We ran r2SCAN meta-GGA on tetragonal Ca₂MgAg₄Ga₃ (P-4m2) and found that its shortest Ag–Ga bond length is 2.54 Å, its shortest Mg–Ag bond length is 2.71 Å and its shortest Ca–Ga bond length is 3.25 Å. We ran r²SCAN+U+rVV10 on monoclinic Ba₂CrCl₆ (P2₁/c) and found that its VB effective density of states at 300 K is 6e+20 per cm³, its VB1–VB2 splitting in the spin channel of the VBM is 0.00 eV and its absolute energy difference between the majority- and minority-spin VBMs is 2.27 eV. When hexagonal HfZr (P-6m2) is calculated with r2SCAN meta-GGA, the interband part of Im ε(ω) at a photon energy of 0.5 eV is 28, the interband part of Im ε(ω) at a photon energy of 0.75 eV is 45, the interband part of Im ε(ω) at a photon energy of 1 eV is 43, the interband part of Im ε(ω) at a photon energy of 1.25 eV is 31, the interband part of Im ε(ω) at a photon energy of 1.5 eV is 33 and the interband part of Im ε(ω) at a photon energy of 2 eV is 32. We ran r2SCAN meta-GGA on orthorhombic KDyMo₂O₈ (Pbcn) and found that its volume is 15.5 A^3/atom. In experiments on it, the volume is 15.23 Å³/atom (100 K, diffraction). When monoclinic TlCd₂InBr₆ (C2/c) is calculated with r²SCAN+rVV10, the E_above_hull is 80 meV atom⁻¹, the cohesion energy is 2.56 eV per atom, the volumetric mass density is 5.28 g/cm³ and the DFT+SOC formation energy is -0.878 eV per atom. When monoclinic Li₅ScSn₆ (P2/m) is calculated with r2SCAN meta-GGA, the formation energy per atom is -0.38 eV per atom. We ran r2SCAN meta-GGA on monoclinic YMg₁₁Ag (C2/m) and found that its 4d-projected local density of states at the Fermi level per eV per yttrium atom is 1.36 and its 4d-projected local density of states at the Fermi level per eV per silver atom is 0.024. When tetragonal Ti₂AlSn (P4/mmm) is calculated with r2SCAN meta-GGA, the density of states at the Fermi energy including spin-orbit interaction is 0.59 per eV per atom. When trigonal MnGeTeO₆ (P312) is calculated with r²SCAN+U, the asymptotic Curie temperature is -21 K. We ran r²SCAN+rVV10 shifted to the HSE06 gap on In2ZrI4Cl2 (C2/m) and found that its principal refractive index at 589 nm (axis inclined 26° to c) is 2.48, its RI at 589 nm (along b) is 2.70 and its refractive index at 589 nm for light polarized at 19° to a is 2.78. When orthorhombic La₆CuGa₅ (Cmmm) is calculated with r2SCAN meta-GGA, the wavelength of the dip in reflectivity is 620 nm and the reflectivity at the dip is 58 %. When rhombohedral C₂₀H₂₄ (R-3) is calculated with r²SCAN+rVV10 shifted to the HSE06 gap, the energy at which direct absorption first reaches 1 per micrometre is 5.40 eV, the theoretical absorption edge offset above Eg is 0.02 eV, the energy at which direct absorption first reaches 10 per micrometre is 5.55 eV, the coefficient of direct absorption for 589 nm light is 0.00 per μm and the ideal solar conversion efficiency of a 0.5 micron thick PV cell without phonon-assisted absorption is 0.0 %. When AgIn3P2Se2 (P-4m2) is calculated with r²SCAN+rVV10 shifted to the HSE06 gap, the zero-frequency electronic refractive index is 2.89, the ε∞ is 8.34, the refractive index at 589 nm is 3.11, the long-wavelength Δn is 0.026, the birefringence value (Δn) at λ = 589 nm is 0.118 and the energy at which direct absorption first reaches 1 per micrometre is 0.98 eV. We ran r²SCAN with spin–orbit coupling on Na4MgGe2Se6 (C2) and found that its valence-band spin-splitting energy is 51 meV and its spin-orbit-induced spin splitting in the conduction band is 7 meV. When tetragonal Y₂HfPd₉ (P4/mmm) is calculated with r2SCAN meta-GGA, the zz component of the Hf electric-field-gradient tensor in its principal axis system is -2.29 ×10²¹ V/m², the ηQ(Hf) is 0.00, the absolute value of eQV_zz/h at the hafnium nucleus is 187 MHz and the max. NQR freq. (Hf) is 40.0 MHz. When tetragonal RbPdPSe₄ (I4/mcm) is calculated with r²SCAN with spin–orbit coupling, the valence-band spin-splitting energy is 0.00 meV, the spin-splitting parameter α of the valence band is 0.00 eV Å, the spin-orbit-induced spin splitting in the conduction band is 0.00 meV and the spin-splitting parameter α of the conduction band is 0.00 eV Å. We ran r2SCAN meta-GGA on tetragonal Fe₃Al (I4/mmm) and found that its total magnetic moment per atom is 1.86 Bohr magnetons per atom. Experiment gives Fe3Al (Fm-3m) a saturation moment per atom of 1.3 μB. We ran r2SCAN meta-GGA on tetragonal PdCu₅Au₂ (I4/mmm) and found that its interband part of Im ε(ω) at a photon energy of 0.5 eV is 36, its interband part of Im ε(ω) at a photon energy of 0.75 eV is 32, its interband part of Im ε(ω) at a photon energy of 1 eV is 32, its interband part of Im ε(ω) at a photon energy of 1.25 eV is 20, its interband part of Im ε(ω) at a photon energy of 1.5 eV is 16 and its interband part of Im ε(ω) at a photon energy of 2 eV is 13. When triclinic ZnCN₃H₆I₃ (P1) is calculated with r²SCAN+rVV10 shifted to the HSE06 gap, the energy at which direct absorption first reaches 1 per micrometre is 4.00 eV, the theoretical absorption edge offset above Eg is 0.32 eV, the energy at which direct absorption first reaches 10 per micrometre is 5.04 eV, the coefficient of direct absorption for 589 nm light is 0.00 per μm and the ideal solar conversion efficiency of a 0.5 micron thick PV cell without phonon-assisted absorption is 0.2 %. We ran r2SCAN meta-GGA on triclinic K₁₀Be₄O₉ (P-1) and found that its avg. Bader charge (K) is 0.80 e, its avg. Bader charge (Be) is 1.73 e and its avg. Bader charge (O) is -1.66 e. When rhombohedral MgMoF₆ (R-3) is calculated with HSE06 hybrid DFT, the theoretical minimum vertical gap between the valence and conduction bands is 2.37 eV. When cubic MnInCr₄S₈ (F-43m) is calculated with r2SCAN meta-GGA, the total magnetic moment per atom is 0.55 Bohr magnetons per atom. When Hf6P2S (C2/m) is calculated with r2SCAN meta-GGA, the interband part of Im ε(ω) at a photon energy of 3 eV is 14 and the interband part of Im ε(ω) at a photon energy of 5 eV is 8.8. When Y2TiRh4P3 (P-4m2) is calculated with r2SCAN meta-GGA, the 4d-projected local density of states at the Fermi level per eV per yttrium atom is 0.55, the 3d-projected local density of states at the Fermi level per eV per titanium atom is 1.17, the 4d-projected local density of states at the Fermi level per eV per rhodium atom is 0.36 and the 3p-projected local density of states at the Fermi level per eV per phosphorus atom is 0.27. When NbMn4Al (F-43m) is calculated with r2SCAN meta-GGA, the free-carrier plasma frequency is 2.51 eV, the root mean square (RMS) electron velocity on the Fermi surface is 1.95 ×10⁵ m/s and the product of electrical resistivity ρ and carrier mean free path λ is 16.4 ×10⁻¹⁶ Ω m². We ran r2SCAN meta-GGA on tetragonal Mn₂Fe₄Al₂C (P4/mmm) and found that its abs. cross section per particle volume (small sphere in water, 400–700 nm) is 17 μm²/μm³ and its abs. cross section per particle volume (small sphere in water, 700–1350 nm) is 5.6 μm²/μm³. When tetragonal BaBi₂Al₄O₁₂ (I4/m) is calculated with r²SCAN with spin–orbit coupling, the valence-band spin-splitting energy is 0.00 meV, the spin-splitting parameter α of the valence band is 0.00 eV Å, the spin-orbit-induced spin splitting in the conduction band is 0.00 meV and the spin-splitting parameter α of the conduction band is 0.00 eV Å. We ran r2SCAN meta-GGA on rhombohedral PdTi₄S₈ (R-3m) and found that its average Bader volume of Pd is 16.9 Å^3, its average Bader volume of Ti is 8.8 Å^3 and its average Bader volume of S is 24.9 Å^3. We ran r2SCAN meta-GGA on TiNbPt6 (P4/mmm) and found that its formation energy per atom is -0.74 eV per atom. We ran r2SCAN meta-GGA on rhombohedral V₃Mn₂Al₂ (R-3m) and found that its free-carrier plasma frequency is 1.51 eV, its root mean square (RMS) electron velocity on the Fermi surface is 2.65 ×10⁵ m/s, its product of electrical resistivity ρ and carrier mean free path λ is 63.7 ×10⁻¹⁶ Ω m², its minimum unscreened plasma frequency is 1.39 eV, its largest principal plasma frequency is 1.56 eV and its ρλ product along the best axis is 63.3 ×10⁻¹⁶ Ω m². When tetragonal Ba₂Pd₃AuSn₄ (P-4m2) is calculated with r2SCAN meta-GGA, the volume is 24.9 A^3/atom. We ran r²SCAN+rVV10 on C5H6CoO4 (P2/c) and found that its 2p-projected electron count per O site in the occupied bands is 4.8 and its O 2p-band center vs. VBM (occupied states) is -4.73 eV.